DFT results

Within PET-OMat-S (machine-learned potential), Zr4C2SbP (space group P-6m2) is found to have a formation energy of -0.99 eV/atom.
Pt9CdIn2 (space group P-3m1) was studied in DFT-LDA, where its volume equals 15.6 Å³/atom.
Within PET-OMAD-S (machine-learned potential), Ba2Te2SeS3 (space group Fmm2) is found to have a bulk modulus of 40 GPa.
Within OFR2, HfNbMo (space group Imma) (remark: doubtful: it includes the strain energy of another functional's geometry) is found to have a formation energy of -0.09 eV/atom.
BaSrAl2Ga2O8 (space group P-3) (+1% biaxial strain in the (0001) plane, other dimensions held) was studied in DFT (PBEsol), where its computed band gap equals 3.49 eV.
Within DFT (PBEsol), YPd2As2 (space group P-3m1) (on the lattice of YCu2As2) is found to have a resistivity from phonons at 300 K (in the basal plane) of 22.10 μΩ cm, a resistivity from phonons at 300 K (along c) of 21.50 μΩ cm, an electron-phonon coupling constant λ of 0.450 and an electrons' mean free path at 300 K of 6.746 nm.
Within DFT (PBEsol), stannite copper cadmium germanium selenide (-0.8% uniaxial strain along [100]) is found to have a computed band gap of 0.00 eV. Measurements on unstrained Cu2CdGeSe4 (α, stannite type, I-42m) find a band gap of 1.29 eV.
Within DFT (PBEsol), rock-salt mercuric selenide is found to have a volume of 22.8 Å³/atom. When HgSe (F-43m) is measured, the volume is 28.15 Å³/atom (diffraction).
Within DFT (PBEsol), Fr2CuCl5 (space group P4/mmm) (remark: without LO-TO splitting) is found to have a highest zone-center phonon of 303 cm-1.
NaLuRuH6 (space group F-43m) was studied in r²SCAN+D3(BJ)-ATM, where its lowest optical phonon at the zone centre (negative if imaginary) equals 142.0 cm⁻¹, its mean electronic relative permittivity equals 5.006, its long-wavelength refractive index (mean over directions) equals 2.237 and its birefringence (extraordinary less ordinary index) equals 0.000.
Within SevenNet-0 (machine-learned potential), Ag2In (space group Cmcm) (+1.5% biaxial strain in the (001) plane) (remark: without LO-TO splitting) is found to have a highest zone-center phonon of 136 cm-1.
Al2TeSe4 (space group I4/m) was studied in SOGGA, where its formation energy equals -0.56 eV/atom.
Within DFT (PBEsol), InSb2AlP3As (space group Amm2) is found to have a mean distance from Sb to its 4 nearest neighbours of 2.716 Å.
potassium tribromide (space group P-1) was studied in B1WC, where its computed band gap equals 2.61 eV.
Rb4SeSO6 (space group P3m1) was studied in r2SCAN meta-GGA, where its static dielectric constant equals 7.3.
Within r2SCAN meta-GGA, GaAlB2Sb4 (space group Pmm2) (+2% biaxial strain in the (001) plane) is found to have a lattice constant a of 4.081 Å, a lattice constant b of 8.162 Å, a lattice constant c of 5.758 Å, a density of 5.241 g/cm³, a mean distance to the nearest neighbour of 2.445 Å and a shortest distance from Sb to its first shell of neighbours of 2.386 Å.
SrAgAuAl3 (space group P63/mmc) was studied in MS-PBEl, where its density of states within about 0.4 eV of the Fermi level equals 0.311 states/eV per atom and its energy of mixing from SrAg2Al3 and SrAu2Al3 in the P6/mmm structure equals 0.762 meV/atom.
TeAsF (space group P3m1) was studied in r²SCAN+D3(BJ), where its electron effective mass equals 0.12 m_e.
Within DFT-LDA, ordered Ba0.75Ca0.25 (space group Pm-3m) is found to have a volume of 49.4 Å³/atom.
Within r2SCAN meta-GGA, In7NP6 (space group I-4m2) is found to have a formation energy of -0.27 eV/atom.
Within DFT-LDA, CeCoIrGe2 (space group I-4m2) is found to have a density of states within about 0.2 eV of the Fermi level of 1.992 states/eV per atom, a spin polarisation near the Fermi level of 37.94 % and a largest spin moment on one atom of 0.266 μB.
Al4Te3SeAt4 (space group P1) was studied in HSE06+D3, where its volume equals 38.6 Å³/atom.
Within DFT-LDA, VClBr3 (space group Pmn21) (at 2 GPa) is found to have a density of states within about 0.2 eV of the Fermi level of 0.822 states/eV per atom, a spin polarisation near the Fermi level of 100 % and a largest spin moment on one atom of 1.099 μB.
Ca5SeS3Te (space group Cm) was studied in r²SCAN+D4 (remark: doubtful), where its electron effective mass equals 0.41 m_e.